Calculated properties

Compound	Symmetry	System	Functional	Result	experiment
TlAgTe$_{2}$	I$\bar{4}$m2	r2SCAN+rVV10 optimized structure	mBJ	calculated electronic band gap 0.00 eV	TlAgTe2 (phase not stated): band gap = 0.6 eV
α-Zr	P6$_{3}$/mmc	-	PET-OMat, Reuss's bound at 300 K, on a structure that the potential relaxed and DFT didn't	bulk modulus K 87 GPa	bulk modulus = 91 GPa (polycrystal, crystal bar)
CaGa$_{2}$O$_{4}$	Pna2$_{1}$	-	revPBE+D3	optical permittivity ε$_{opt}$ 3.53	-
double perovskite Ba$_{2}$ZnWO$_{6}$	-	-	revTPSS	lattice parameter a 8.125 Å	a = 8.122 Å (experimental value quoted from Iwakura et al.)
BaDy$_{2}$CuO$_{5}$	Pnma	-	B3LYP	cell volume per atom 14.1 A^3/atom	volume = 13.81 Å³/atom (diffraction)
NaI	Fm-3m	-	vdW-DF2	longitudinal wave velocity v$_{l}$ 2.86 km/s; shear sound velocity 1.62 km/s; Debye temperature T$_{D}$ 162 K	longitudinal speed of sound = 2.731 km/s (NaCl structure, polycrystal, derived from elastic constants and density, VRH average), transverse speed of sound = 1.518 km/s (NaCl structure, polycrystal, derived from elastic constants and density, VRH average), Debye temperature = 163.2 K (calorimetric, limit at 0 K)
KAg$_{2}$SbS$_{3}$	P$\bar{1}$	-	r²SCANh	calculated direct band gap 2.65 eV	-
BiMnO3	C2/c	-	PBE+D3	spin magnetic moment of Mn 3.42 μB	BiMnO3 (monoclinic perovskite, C2): ordered moment = 3.2 μB (for Mn, 20 K, neutron powder diffraction)